DFT results

HSE12s predicts that Hg4SnGe3S4 [P3m1] (on the lattice of Hg4SnPb3S4) has a computed energy band gap of 1.14 eV. HSE06 gives CV2 [P-3m1] (+1% uniaxial strain along [0001]) a V/N of 10.6 Å³ per atom. In the lab, unstrained CV2 (Pbcn) shows a volume of 10.99 Å³/atom (diffraction). PBEsol predicts that RbCuS [I4/mmm, tetragonal] has a formation energy from the elements of -0.69 eV/atom. PET-MAD-S 1.6 (machine-learned potential) predicts that Pb3SnS4 [R-3m, rhombohedral] (remark: without LO-TO splitting) has a highest phonon wavenumber at q = 0 (without LO–TO splitting) of 244 cm⁻¹. PBEsol predicts that Ca4N2ClI [P-6m2, hexagonal] (remark: without LO-TO splitting) has a highest phonon wavenumber at q = 0 (without LO–TO splitting) of 485 cm⁻¹. BLYP predicts that FePtSi2 [P4/mmm, tetragonal] has a DOS within ~0.2 eV of E_F of 0.349 states/eV per atom, a mean magnitude of the group velocity on the Fermi surface of 6.709 10⁵ m/s, a spin polarisation of the electronic states near the Fermi level of 7.03 % and a maximum site-projected spin moment of 1.403 μB. PBEsol predicts that Sc4Au6CuPd [I4mm, tetragonal] has a DOS within ~0.4 eV of E_F of 0.387 states/eV per atom, a Hill shear modulus of 53.25 GPa, a Hill Young's modulus E_H of 141.4 GPa, a single-crystal elastic constant C11 of 242.3 GPa, a single-crystal elastic constant C12 of 49.43 GPa and a single-crystal elastic constant C13 of 102.6 GPa. PBEsol gives RbAg2AuS2 [C2/m, monoclinic] (ε_biax = -0.8% in the (010) plane) (remark: without LO-TO splitting) a highest phonon wavenumber at q = 0 (without LO–TO splitting) of 355 cm⁻¹. LDA gives MgBeSi2P4 [I-4] a bulk modulus K of 90 GPa. r2SCAN gives HgIn4As4S [R3m] a softest optical mode frequency at q = 0 (negative if unstable) of 20.52 cm⁻¹. PBEsol gives Zr2AuP [Amm2, orthorhombic] (remark: without LO-TO splitting) a highest phonon wavenumber at q = 0 (without LO–TO splitting) of 307 cm⁻¹. BLYP predicts that IrNiGe4 [P4/mmm] (remark: doubtful: it includes the strain energy of another functional's geometry) has a formation energy from the elements of -0.03 eV/atom. PBEsol predicts that ZrGeO4 [Cmmm, orthorhombic] has a V/N of 11.1 Å³ per atom. In the lab, ZrGeO4 (I41/a) shows a volume of 10.41 Å³/atom (diffraction). HSE06 predicts that HfTeCl2 [R3m, rhombohedral] has a ρ_calc of 7.009 g/cm3, a mean NN distance of 2.793 Å, a lattice constant a of 4.569 Å, a lattice parameter c of 14.82 Å and an average of the 6 shortest interatomic distances from the Cl site of 2.804 Å. PBEsol gives LuSi2NbO8 [I-4m2, tetragonal] a formation energy from the elements of -2.98 eV/atom. SCAN gives LaSrMg4 [F-43m, cubic] a DOS within ~0.2 eV of E_F of 0.684 states/eV per atom. r2SCAN+SOC gives Cs2K2AuCl3 [P4/mmm, tetragonal] a V/N of 39.3 Å³ per atom. vdW-DF3-opt2 gives Na2AlGaS3Te [P1] an electron band mass of 0.26 mₑ. PBEsol predicts that NbOsAs [F-43m] (remark: without LO-TO splitting) has a highest phonon wavenumber at q = 0 (without LO–TO splitting) of 216 cm⁻¹. MACE-MPA-0 (machine-learned potential) gives HfTa2C3 [P-3m1, trigonal] a bulk modulus K of 280 GPa. optB88-vdW predicts that Na2InGaS4 [I-4, tetragonal] has an electron band mass of 0.28 mₑ. r2SCAN predicts that CoInSn4 [P4/mmm] has a V/N of 24.6 Å³ per atom. PET-MAD-S 1.6+D3(BJ) (machine-learned potential) predicts that TiF2 [R3m, rhombohedral] has a V/N of 11.6 Å³ per atom. In experiments on TiF2 (Fm-3m), the volume is 11.42 Å³/atom (diffraction). HSE06 gives TiRh2Al3 [P4/mmm, tetragonal] a single-crystal elastic constant C33 of 211.1 GPa, a single-crystal elastic constant C44 of 125.9 GPa, a Poisson's ratio ν_H in the Hill approximation of 0.262, an isotropic aggregate V_P of 6.716 km/s, a transverse sound velocity v_t of the polycrystalline aggregate of 3.815 km/s and a Debye characteristic temperature from elastic data of 523.0 K.